Computed values

Formula	Symmetry	Case	Functional	Remark	Result	measured
TaSe₂	R-3m, No. 166	-2.25% uniaxial strain along [11-20]	DFT (LDA)	-	density of electronic states g(E) within roughly 0.2 eV on either side of the Fermi level 0.547 states/eV per atom; mean carrier speed at the Fermi energy 5.020 10⁵ m/s; strain-induced change in total energy 4.694 meV atom⁻¹; uniaxial stress (+ tensile, − compressive) -3.343 GPa	-
Fe3Ni	P63/mmc	-	DFT-r2SCAN	not the ground state	magnetization M 2.35 Bohr magnetons per atom	-
Cd₂Pt₃	C2/m, No. 12	-	DFT-PBEsol	-	unit-cell edge length a 4.994 Å; cell length b 2.873 Å; c lattice constant 11.48 Å; D_calc 16.52 g cm⁻³; mean nearest-neighbour distance 2.801 Å; mean nearest-neighbour (NN) distance of cadmium for a coordination number of 12 2.848 Å	-
Ni3Sn	I4/mmm	-1% biaxial strain in the (110) plane	DFT-PBEsol	-	lowest q = 0 optical phonon frequency ν_opt (minus sign if imaginary) 165.3 cm-1	-
VRbBr₆	C2/m, No. 12	on the lattice of CsVBr6	DFT-PBEsol	without LO-TO splitting	maximum zone-center phonon frequency (no LO-TO splitting) 213 cm-1	-
LaAl	I4/mmm	-	rMGGAC	-	density of electronic states g(E) within roughly 0.2 eV on either side of the Fermi level 0.798 states/eV per atom	-
MnSeF	P3m1, No. 156	-	DFT-r2SCAN	-	density of electronic states g(E) within roughly 0.2 eV on either side of the Fermi level 0.325 states/eV per atom; mean carrier speed at the Fermi energy 3.195 10⁵ m/s; near-E_F spin polarization 99.99 %; maximum local spin moment 3.994 μ_B	-
ThHfSi₂O₈	I-4m2, No. 119	-	DFT-r2SCAN	-	formation energy per atom -3.53 eV atom⁻¹	-
InY₅N₆	P2/m, No. 10	+2.4% biaxial strain in the (010) plane, other dimensions held	DD-RSH-CAM	-	calculated min. direct gap 1.752 eV	-
kesterite Cu2ZnGeS4	I-4	-3% biaxial strain in the (110) plane	DFT-HSE06	-	calculated min. direct gap 2.078 eV; strain-induced change in total energy 15.95 meV atom⁻¹; average of the two in-plane principal stresses (tension taken as positive) -4.585 GPa	unstrained Cu2ZnGeS4 (I-4): band gap 2.07 eV (300 K, optical transmission)
CuInAsO₄	I-4, No. 82	on the lattice of AgCuAsO4	PBEsol+U	doubtful: a missing or small moment may come from starting with too little spin, or none	calculated VBM–CBM gap 0.00 eV	-
BiIn₂SbS₂	Cm, No. 8	-	vdW-DF3-opt1	-	formation energy per atom -0.37 eV atom⁻¹	-
Nb4C2SiSn	P-6m2	on the lattice of Hf4C2SiSn	WC	-	density of electronic states g(E) within roughly 0.2 eV on either side of the Fermi level 0.546 states/eV per atom	-
B1 CaTe	-	-	DFT-r2SCAN	-	calculated VBM–CBM gap 1.96 eV	optical gap 4.1 eV
BaO2	Immm	-	DFT (LDA)	-	volume per atom 17.2 Å3/atom	BaO2 (I4/mmm): volume 16.52 Å³/atom (diffraction)
GaSc₃Ca₂Te₈	Pm, No. 6	-	DFT-PBEsol	-	directional harmonic mean hole mass ⟨1/m_h*⟩⁻¹ 0.446 m_0	-